DFT results

Q: What does PET-MAD-S 1.6 (machine-learned potential) give for NbRu2Ta [P4/mmm] (remark: doubtful: it relaxed to a cell whose proportions differ from the given one's by over 8%)?
A: The formation energy from the elements is -0.3 eV/atom.

Q: What does DFT-PBE give for TeMoO6 [Cmmm] (remark: doubtful)?
A: The reciprocal of the direction-averaged inverse hole effective mass is 1.778 m₀.

Q: What does DFT-PBE give for B1 gallium mononitride?
A: The bulk modulus K is 208 GPa.
In the lab, GaN (Fm-3m) shows a bulk modulus of 208 GPa (rock salt, high-pressure phase, bulk sample, high-pressure X-ray diffraction).

Q: What does RPBE give for carborundum (SiC) [P3m1] (at 4.5 GPa)?
A: The effective mass of electrons is 0.35 m₀.
Measurements on SiC (phase not stated) at ambient pressure find an electron mass of 0.6 m_e.

Q: What does revPBE give for B2CoFe [Pmn2_1] (-1.5% biaxial strain in the (010) plane)?
A: The average volume per atom is 8 Å3/atom.

Task: estimate the WC result for Cl4CsLa [R-3m] (at 1.5 GPa).
Answer: calculated lowest direct bandgap 4.232 eV

Q: What does DFT-PBE give for CdSSeZn [Cm] (+3% biaxial strain in the (010) plane)?
A: The effective mass of electrons is 0.09 m₀.

Task: estimate the DFT-PBEsol result for monoclinic strontium zinc tungstate (+1.5% uniaxial strain along [010]).
Answer: a-axis length 5.596 Å, unit cell dimension b 5.691 Å, length of lattice vector c 9.648 Å, density ρ 6.902 g/cm^3, mean distance to the closest neighbouring atom 2.058 Å and minimum first-shell distance around W 1.924 Å
As measured, Sr2ZnWO6 (P21/c) has a = 5.632 Å (powder XRD, on the paper's own axes).